With r²SCAN+rVV10, we obtain for baddeleyite-type TiO2 in P21/c a V/N of 9.6 Å3/atom. Experimentally, it has a volume of 8.68 Å³/atom (diffraction).